Simulation summary

When SbSeCl (P63mc) is calculated with r²SCAN+D4, the computed band gap Eg is 1.15 eV.

When BaF10P2Sr (Imm2) (on the lattice of BaSrB2F10) is calculated with HSE06, the computed band gap Eg is 5.57 eV.

When Mn2Pd3Ag4Au2 intermetallic (C2/m) (spins alternating (001) planes) is calculated with HSE06, the computed band gap Eg is 0.00 eV.

When barium strontium niobium oxide (Ba3SrNb2O9) (P63/mmc) is calculated with PBE0@PBE, the computed band gap Eg is 6.04 eV.

When BiBrCa4Te2 (Cmme) is calculated with vdW-DF-cx, the computed band gap Eg is 0.56 eV.

We ran HSE06 on N2Sc4Te3 (Pnma) (-1.5% uniaxial strain along [100]) and found that its computed band gap Eg is 1.76 eV.

When rubidium tin oxide (Rb2Sn2O3) (R-3m) (+3.6% shear strain between [1-100] and [0001]) is calculated with optB88-vdW, the computed band gap Eg is 1.16 eV.

When barium tin arsenide (BaSnAs) (P21/m) is calculated with PBEsol (remark: doubtful: it relaxed to a cell whose proportions differ from the given one's by over 8%), the computed band gap Eg is 0.00 eV.

In the lab, unstrained NbS2 (P63/mmc) shows a band gap of 0 eV (a metal, no gap). We ran HSE06+D3(BJ) on niobium disulfide (R-3m) (+4.5% uniaxial strain along [1-100]) and found that its computed band gap Eg is 0.00 eV.

When cadmium disulfate (P-1) (on the lattice of MgS2O7) is calculated with r2SCAN, the computed band gap Eg is 5.15 eV.

We ran r2SCAN on ScTi2Cr3 intermetallic (P4/mmm) (+1.2% biaxial strain in the (001) plane) (remark: doubtful) and found that its computed band gap Eg is 0.00 eV.

We ran HSE06 on HInNaP (P63mc) and found that its computed band gap Eg is 2.35 eV.

We ran MGGAC on C3H3N3S3 (P-1) and found that its computed band gap Eg is 2.52 eV.

In the lab, C18H10Cl2O2S2 (P-1) at ambient pressure shows an optical gap of 2.08 eV (295 K, optical spectroscopy). We ran HSE06+D3 on C18H10Cl2O2S2 (P-1) (at 1 GPa) and found that its computed band gap Eg is 2.00 eV.

When SrMnP (P4/nmm) (at 1.5 GPa) is calculated with HSE06 (remark: doubtful: the cell isn't fully relaxed), the computed band gap Eg is 0.00 eV.

We ran HSE06 on chromium carbide (Cr3C) (Pnma) and found that its computed band gap Eg is 0.00 eV.

We ran TPSSh on silver cyanide (R3m) (-0.5% biaxial strain in the (11-20) plane) and found that its computed band gap Eg is 4.22 eV.

When Li7Pt2 intermetallic (P-31m) is calculated with LDA, the computed band gap Eg is 0.00 eV.

When NbSSe (P-3m1) (P-3m1 order with 38% unlike pairs) is calculated with MS0, the computed band gap Eg is 0.00 eV.

When carbon disulfide (P42/mnm) is calculated with rVV10, the computed band gap Eg is 2.60 eV.

We ran r²SCAN+rVV10 on Ti4IrAl5 intermetallic (P4/mmm) and found that its computed band gap Eg is 0.00 eV.

In experiments on unstrained MgTe (phase not stated), the band gap is 3.5 eV (approximate). We ran M11 on rock-salt magnesium telluride (-0.5% uniaxial strain along [001]) and found that its computed band gap Eg is 5.87 eV.

When C26H12Cl4GaSe14 (P21/m) is calculated with HSE12s, the computed band gap Eg is 0.00 eV.

When cesium aluminum telluride (CsAlTe2) (Immm) is calculated with DSH, the computed band gap Eg is 3.08 eV.